At the PET-OMat-S (machine-learned potential) level, tetragonal Ga5Sb2As3 in I-4m2, no. 119 (remark: without LO-TO splitting) shows a highest zone-center phonon of 245 cm⁻¹. According to PBEsol+D3(BJ), orthorhombic Cu3Au3Ga2 intermetallic in Fmmm, no. 69 (remark: doubtful: it includes the strain energy of another functional's geometry) has a formation energy of -0.10 eV per atom. At the DFT-PBEsol level, hexagonal nickel indium germanide Ni3In2Ge in P6/mmm, no. 191 ((11-20) biaxial strain, ε = -0.8%) shows a strain normal to the (11-20) plane of 0.759 %. According to GAM, monoclinic CsRbTlInTe2 in Pm, no. 6 has a formation energy of -0.54 eV per atom. At the DFT-PBEsol level, hexagonal lanthanum scandium oxide LaScO3 in P-6m2, no. 187 (fixed LaYO3 cell) shows a computed smallest direct gap of 1.828 eV. Experiment gives unstrained LaScO3 (Pnma) a band gap of 6.0 eV (onset of optical conductivity). At the DFT-r2SCAN level, HfS in I41md shows a computed smallest direct gap of 0.194 eV. According to PET-OMAD-S (machine-learned potential), WGe2 in I4/mmm (-0.75% uniaxial strain along [100]) has an energy relative to the unstrained cell of 0.710 meV/atom and a uniaxial stress, positive in tension of -2.097 GPa. According to MS-B86bl, rhombohedral Hf2TiS3Se3 in R3, no. 146 has a computed band gap of 0.46 eV. At the PET-OMat-S (machine-learned potential) level, hexagonal HfPdGa intermetallic in P-6m2, no. 187 shows a volume of 17.2 Å³ per atom. When HfPdGa (P-62c) is measured, the volume is 16.99 Å³/atom (293 K, diffraction). At the DFT-r2SCAN level, rhombohedral BaCdS2O8 in R-3, no. 148 (remark: without LO-TO splitting) shows a highest zone-center phonon of 1161 cm⁻¹. At the rev-vdW-DF2 level, LiCu3 in Pm-3m (remark: doubtful) shows a mean Fermi velocity of 7.437 10⁵ m/s. At the DFT-r2SCAN level, rhombohedral NiCN2 in R-3m, no. 166 (-4.5% biaxial strain in (0001), no Poisson relaxation) shows a highest zone-centre vibration of the computed cell of 2193 cm⁻¹. At the DFT (LDA) level, rhombohedral AlGeSb in R-3m, no. 166 shows a density of states within about 0.2 eV of the Fermi level of 0.113 states/eV per atom. At the DFT-PBEsol level, CsRb2P in Fm-3m shows a hole mass (harmonic mean over directions) of 0.801 m_e, a shear modulus (Hill average) of 7.18 GPa, a Young's modulus (Hill average) of 18.68 GPa, an elastic constant C11 of 20.83 GPa and an elastic constant C12 of 12.98 GPa. At the DFT-PBEsol level, orthorhombic La4Ni4As2SbP in Imm2, no. 44 shows a transverse speed of sound in a polycrystal of 2.443 km/s and an elastic Debye temperature of 298.2 K. According to r²SCAN+D3(BJ), rhombohedral Al2B3N5 in R3m, no. 160 ((0001) biaxial strain, ε = -0.75%) has a volume of 7.5 Å³ per atom.